Calculated properties

According to PBE, Ta₂Br (C2/m, No. 12) (on the lattice of Ta2Cl) has a DOS within ~0.2 eV of E_F of 0.662 states/eV per atom and an average v_F of 4.199 10⁵ m/s. According to r²SCAN, NbCrN (P4/nmm, No. 129) (-0.5% biaxial strain in the (001) plane) has a lowest optical phonon frequency at Γ (imaginary shown as negative) of 143.2 cm⁻¹. According to MACE-MPA-0 (machine-learned potential), LuBiIn₂O₆ (P-3m1, No. 164) has a volume of 14.8 Å^3/atom. According to PBE+D3(BJ), W₂SeTe₃ (P3m1, No. 156) (at 1.5 GPa) has a relative volume change of -2.737 %. According to PBE, MoP (P-6m2) (-2% biaxial strain in the (10-10) plane) has a lowest optical phonon frequency at Γ (imaginary shown as negative) of 409.9 cm⁻¹. Measurements on VPd3 (I4/mmm) find a volume of 14.34 Å³/atom (diffraction). At the PBEsol level, TiAl3-type VPd₃ shows a volume of 14.0 Å^3/atom. At the rSCAN level, HfW₂TiO₈ (Pm, No. 6) (-3% uniaxial strain along [010]) shows a DOS within ~0.4 eV of E_F of 0.327 states/eV per atom. At the PBEsol level, HfRu2NiSi4 (Pm) shows a formation enthalpy of -0.52 eV per atom.